Calculated properties

Q: What does r²SCAN give for Cu [Fm-3m] ((001)-plane biaxial strain: +1.6%) (remark: doubtful)?
A: The E(ε) − E(0) is 1.727 meV per atom.

Task: estimate the PBEsol result for AuGeLu [P6_3mc] (using the LaAuGe cell parameters).
Answer: ρλ figure of merit for c-axis transport 33.57 10⁻¹⁶ Ω m²

Task: estimate the PBE result for α-Ge ((001)-plane biaxial strain: +0.75%).
Answer: atomic volume 24.2 Å³ per atom
Experiment gives unstrained Ge (Fd-3m) a volume of 22.63 Å³/atom (diffraction).

Task: estimate the r²SCAN result for MoN3Ta2 [P-6].
Answer: formation energy per atom -0.95 eV/atom

Task: estimate the PET-OMAD-S (machine-learned potential) result for A15 GeMo3.
Answer: VRH shear modulus G 121.6 GPa, Young's modulus E in the Hill approximation 310.9 GPa, elastic modulus C11 451.5 GPa, elastic modulus C12 124.6 GPa, elastic modulus C44 99.62 GPa and ν (Hill average) 0.278

Q: What does PBEsol give for LuN2Ti [P4/mmm]?
A: The ρ is 9.349 g/cm^3, the avg. NN distance r_NN is 2.223 angstrom, the mean Lu–neighbor distance (6 nearest neighbors) is 2.233 angstrom and the mean Ti–neighbor distance (6 nearest neighbors) is 2.233 angstrom.

Task: estimate the PBEsol result for C2HfSi [P3m1].
Answer: lowest ω_opt(Γ) (< 0 if imaginary) 160.9 cm^-1, average high-frequency dielectric constant 11.84 and directionally averaged long-wavelength refractive index 3.442

Q: What does PBEsol give for C2NbSi [P3m1]?
A: The bulk resistivity × MFP, directional mean is 10.33 10⁻¹⁶ Ω m², the ρ_0λ within the basal plane is 12.40 10⁻¹⁶ Ω m², the ρλ figure of merit for c-axis transport is 7.745 10⁻¹⁶ Ω m², the ν (Hill average) is 0.310, the aggregate compressional wave velocity V_P is 7.987 km s⁻¹ and the v_t (polycrystal) is 4.192 km s⁻¹.

Q: What does PBEsol give for Al2GaN3 [P3m1]?
A: The unit cell dimension a is 3.125 angstrom, the lattice constant c is 7.654 angstrom, the ρ is 4.250 g/cm^3 and the avg. NN distance r_NN is 1.901 angstrom.

Q: What does PBE give for antiperovskite Ca3NSb (under uniaxial strain of +2.4% in the [001] direction)?
A: The E(ε) − E(0) is 4.388 meV per atom and the uniaxial tensile stress (negative in compression) is 2.496 GPa.

Task: estimate the LDA result for hcp Ag [P6_3/mmc] (starting from hexagonal close packing) (remark: doubtful: it includes the strain energy of another functional's geometry).
Answer: ΔE vs. FCC 7.02 meV per atom

Task: estimate the LDA result for C2MoTa [P-3m1] (using the TaNbC2 cell parameters).
Answer: D(E) averaged from about 0.2 eV below to about 0.2 eV above E_F 0.601 states/eV per atom and avg. Fermi velocity v_F 3.456 10⁵ m/s

Task: estimate the PBEsol result for antifluorite Be2B [Fm-3m].
Answer: B_0 149 GPa
In experiments on it, the bulk modulus is 124 GPa (298 K, adiabatic).

Task: estimate the PBEsol result for B6As [R-3m].
Answer: lowest ω_opt(Γ) (< 0 if imaginary) 223.0 cm^-1, lattice thermal conductivity (κ_xx + κ_yy + κ_zz)/3 at 300 K 132.1 W/m·K, phonon thermal conductivity perpendicular to the c-axis at 300 K 142.9 W/m·K, lattice thermal conductivity κ_L along c at 300 K 110.5 W/m·K and Tr(κ_L)/3 at 300 K with zero isotopic mass variance 142.3 W/m·K
When it is measured, the thermal conductivity is 1.2 W/(cm K) (single crystal, 298 K) and the thermal conductivity is 1.2 W/(cm K) (boron carbide type, rhombohedral, 300 K, crystal orientation not reported).

Q: What does PBEsol give for CLi [Immm] (P = 8 GPa)?
A: The lowest ω_opt(Γ) (< 0 if imaginary) is 314.0 cm^-1, the lattice thermal conductivity (κ_xx + κ_yy + κ_zz)/3 at 300 K is 22.79 W/m·K and the Tr(κ_L)/3 at 300 K with zero isotopic mass variance is 23.39 W/m·K.

Task: estimate the PW91 result for Pt2Al3 [P-3m1] (+1.5% biaxial strain in the (0001) plane).
Answer: atomic volume 16.7 Å³ per atom